First-principles data

Sr2Mg2ZnCu3Si4 in Cm; PET-OMat-S (machine-learned potential); average volume per atom: 18.9 Å^3/atom
Ag₅BiO₅ in C2/m, (001) plane strained biaxially by +1.6%; DFT-HSE06; calculated energy gap: 0.00 eV
Zr₂Ir₃CuSi₄ in P-4m2, (001) plane strained biaxially by +2%; DFT-r2SCAN (remark: doubtful); E(ε) − E(0): 3.968 meV atom⁻¹
TiNbV₂N₄ in P4/mmm, (110) plane strained biaxially by +1%; GFN1-xTB (tight binding); E(ε) − E(0): 1.175 meV atom⁻¹; direction-averaged in-plane stress σ_ip (positive for tension): 2.170 GPa
inverse Heusler Fe₂CoSi, (001) plane strained biaxially by +2%; DFT (LDA); average volume per atom: 10.4 Å^3/atom
InSc₃STe₅ in Cm; BEEF-vdW; effective mass of electrons: 0.39 mₑ
CaAuBi in P6₃mc, (0001) plane strained biaxially by +1.5%; DFT-r2SCAN; average volume per atom: 26.7 Å^3/atom; vs measured: unstrained CaAuBi (F-43m): volume 26.80 Å³/atom (diffraction)
La₂Rh₄FeBi₃ in P-4m2; HSE03 (remark: not the ground state); net magnetic moment μ: 0.28 Bohr magnetons per atom